{"compound": "Sc2Sn intermetallic", "space_group": "#194", "method": "DFT (r2SCAN)", "density [g/cm^3]": 5.121, "mean distance to the closest neighbouring atom [angstrom]": 2.965, "lattice constant a [angstrom]": 5.028, "cell length c [angstrom]": 6.180, "Sc-site bond distance averaged over the first neighbor shell [angstrom]": 3.210}
{"compound": "La2GaSi2 (lanthanum gallium silicide)", "space_group": "#127", "method": "hybrid DFT (HSE06)", "remark": "without LO-TO splitting", "highest phonon wavenumber at q = 0 (without LO–TO splitting) [cm⁻¹]": 396}
{"compound": "B1 Ga1 S4 Sr1", "space_group": "#125", "method": "DFT (PBEsol)", "minimum optical phonon frequency ω_min at the Γ point (imaginary modes negative) [cm⁻¹]": 54.33, "mean electronic dielectric constant ε_∞": 5.132, "directionally averaged long-wavelength refractive index": 2.265, "signed birefringence (n_ε − n_ω)": 0.234}
{"compound": "Cs2 O2 S2 W1", "space_group": "#15", "system": "-2.25% biaxial strain in the (001) plane", "method": "DD-RSH-CAM+SOC", "theoretical lowest direct bandgap [eV]": 5.153}
{"compound": "ordered In0.6Al0.4P", "space_group": "#44", "method": "DFT (LDA)", "directionally averaged hole effective mass (harmonic mean) [mₑ]": 0.216}
{"compound": "MgScCoNi3 intermetallic", "space_group": "#160", "method": "DFT (PBEsol)", "ΔH_f [eV/atom]": -0.35}
{"compound": "SbN9", "space_group": "R-3", "system": "at 2 GPa", "method": "r²SCAN+D3(BJ)", "theoretical bandgap [eV]": 2.83}
{"compound": "ScCuRhSi2 (scandium copper rhodium silicide)", "space_group": "#119", "method": "DFT (PBEsol)", "minimum optical phonon frequency ω_min at the Γ point (imaginary modes negative) [cm⁻¹]": 134.5}
{"compound": "CsRb2TaPo4", "space_group": "I-42m", "method": "hybrid DFT (HSE06)", "theoretical lowest direct bandgap [eV]": 1.750}
{"compound": "Ti6ZnSn2 intermetallic", "space_group": "#189", "method": "DFT (r2SCAN)", "basal-plane ρ_e-ph at 300 K [μΩ cm]": 183.8, "c-axis ρ_e-ph at 300 K [μΩ cm]": 30.19, "electron-phonon coupling strength λ": 0.385, "electronic mean free path at T = 300 K [nm]": 2.608}
{"compound": "As1 Ca1 La1 Te1", "space_group": "#160", "method": "DFT (r2SCAN)", "compression modulus [GPa]": 51}
{"compound": "chalcopyrite silver gallium selenide", "method": "hybrid DFT (HSE06)", "cell volume per atom [A^3/atom]": 25.1, "experiment": "volume = 24.42 Å³/atom (diffraction)"}
{"compound": "CsLi2Sb", "space_group": "R-3m", "method": "LDA (VWN)", "theoretical bandgap [eV]": 0.49}
{"compound": "Sc4HfNbCo6", "space_group": "I4/mmm", "method": "SevenNet-0 (machine-learned potential)", "compression modulus [GPa]": 128}
{"compound": "W2VSi6 (tungsten vanadium silicide)", "space_group": "#69", "method": "optB88-vdW", "density of states N(E) averaged over approximately E_F ± 0.2 eV [states/eV per atom]": 0.318}
{"compound": "hexagonal gallium nitride", "method": "GW (G0W0 from PBEsol)", "theoretical bandgap [eV]": 3.13, "experiment": "band gap = 3.45 eV (wurtzite, 298 K)"}